Calculated properties

- triclinic Br3Cl3LiRbSn (P1): WC (remark: doubtful: it includes the strain energy of another functional's geometry) energy relative to the composition-weighted average of RbLiSnCl6 and RbLiSnBr6 in their P312 forms 0.484 meV/atom
- TiPd2In (P63/mmc): PBEsol bulk modulus K 152 GPa
- orthorhombic Mg4STe3 (Pmm2), neutral vacancy on the magnesium sublattice (next to 4 Te), pure-element reservoirs, 32-atom supercell: r2SCAN defect formation energy 4.34 eV
- rhombohedral AuCrTe2 (R-3m): PET-OMat-S (machine-learned potential) wavenumber of the lowest-lying optical phonon at the Brillouin zone centre (negative if imaginary) 53.57 cm⁻¹
- trigonal BiCdSb (P3m1), (11-20)-oriented surface, 12.8 Å thick layer: r2SCAN electronic density of states near the Fermi level (within about 0.2 eV) 0.420 states/eV per atom
- Na2AuSb (Cmcm), Ge substituting for Sb, 25% Ge: HSE06 calculated largest gap near E_F 0.209 eV, calculated electronic gap between occupied and empty levels 0.000 eV
- tetragonal Pd3Pt4Sb (I4/mmm), (100)-oriented surface, 9.9 Å thick layer: HSE12s electron work function 5.14 eV
- TaFeGe (P63mc), (11-20) surface, 4.1 Å film: r2SCAN specific surface energy 1.65 J/m^2
- fergusonite LuNbO4, gold on the niobium site, substitution level 1/4: PBEsol substitution energy E_sub 11.28 eV
- ZrGe2O6, (10-11) film, about 12 Å thick (on the ordered crystal's own axes): HSE06 calculated E_g^dir 5.039 eV
- orthorhombic Mg2N3P (Cmc21): LAK calculated largest gap near E_F 4.671 eV, calculated electronic gap between occupied and empty levels 4.671 eV; vs experiment: band gap = 5.3 eV (powder, N K-edge X-ray emission and absorption spectroscopy)
- tetragonal PbSe2 (I4/mcm), iridium on the lead site, substitution level 1/8: rev-vdW-DF2 substitution energy E_sub 2.32 eV
- triclinic CNTi2 (P-1), phosphorus on the carbon site (site 1 of 2), substitution level 1/6: r2SCAN electronic density of states near the Fermi level (within about 0.4 eV) 0.338 states/eV per atom
- triclinic C2Ge4Si5Sn (P1), neutral vacancy on the silicon sublattice (site 3 of 5), periodic cell with 24 atoms: GFN1-xTB (tight binding) electronic density of states near the Fermi level (within about 0.4 eV) 0.270 states/eV per atom
- rhombohedral perovskite GaLaO3, tantalum on the lanthanum site, substitution level 1/8: TASK net spin magnetisation per cell 1.998 μ_B, highest spin magnetic moment among all atomic sites 1.446 μ_B
- CuI, neutral iodine antisite on the copper site in a sheet, periodic cell with 36 atoms: HSE06 (remark: doubtful: a label or description may not fit the structure that was computed) conduction band minimum below the vacuum level 5.53 eV
- monoclinic CuNi4Sn (C2/m), (110)-oriented surface, 13.0 Å thick layer: MACE-MPA-0 (machine-learned potential) specific surface energy 1.93 J/m^2
- cubic Ca4Cu (Pm-3m), gold on the copper site, substitution level 1/8: r2SCAN-L (remark: doubtful: it includes the strain energy of another functional's geometry) substitution energy E_sub -1.49 eV
- LuF3 (Pm-3m), neutral Lu vacancy, 32-atom cell: N12 calculated largest gap near E_F 5.406 eV, calculated electronic gap between occupied and empty levels 1.636 eV
- monoclinic CoGa3Hf3 (C2/m): HSE06 calculated E_gap 0.00 eV
- ScCuGe (P-62m), (10-10) surface, 16.7 Å film: HISS electron work function 3.02 eV
- rhombohedral GaIn3PSb3 (R3m), (11-20)-oriented surface, 6.6 Å thick layer: r2SCAN specific surface energy 0.50 J/m^2
- orthorhombic As2Ni5Sn (Immm), (001)-oriented surface, 5.6 Å thick layer: MS-PBEl (remark: doubtful: it includes the strain energy of another functional's geometry) specific surface energy 1.26 J/m^2
- tetragonal ClOY (P4/nmm), nitrogen on the oxygen site, substitution level 1/8: LDA net spin magnetisation per cell 1 μ_B, highest spin magnetic moment among all atomic sites 0.711 μ_B
- monoclinic STe7W4 (Pm): r2SCAN+D3(BJ) E_f -0.17 eV/atom
- hexagonal Fe2Ge (P-62m), (10-10)-oriented surface, 22.8 Å thick layer: PBEsol electronic density of states near the Fermi level (within about 0.2 eV) 0.742 states/eV per atom, spin polarization ratio near the Fermi energy -57.79 %, highest spin magnetic moment among all atomic sites 2.548 μ_B
- DyPdBi (F-43m), Cu substituting for Pd, 1 in 8: PBEsol (remark: doubtful: the cells may be in different spin or electronic states, so their differences needn't come from the stated change) electronic density of states near the Fermi level (within about 0.4 eV) 1.734 states/eV per atom, net spin magnetisation per cell 37.97 μ_B, highest spin magnetic moment among all atomic sites 4.703 μ_B
- tetragonal FeIrTi2 (P4/mmm), neutral vacancy on the iron sublattice, pure-element reservoirs, 32-atom supercell: PET-OMat-S (machine-learned potential) defect formation energy 1.04 eV
- tetragonal AuCuPt4 (P4/mmm), (101)-oriented surface, 10.7 Å thick layer: vdW-DF3-opt1 (remark: doubtful: it includes the strain energy of another functional's geometry) specific surface energy 1.93 J/m^2
- PoSbI (C2/m), Si substituting for Sb, 1 in 12: HSE06+D3(BJ) calculated largest gap near E_F 0.295 eV, calculated electronic gap between occupied and empty levels 0.000 eV
- Sr3Rh4Bi4 (I-42m): PBEsol electronic density of states near the Fermi level (within about 0.4 eV) 0.780 states/eV per atom, spin polarization ratio near the Fermi energy 3.15 %, highest spin magnetic moment among all atomic sites 0.158 μ_B
- tetragonal AgAl2Cu2 (P4/mbm), (100)-oriented surface, 3.6 Å thick layer: r2SCAN electronic density of states near the Fermi level (within about 0.2 eV) 0.305 states/eV per atom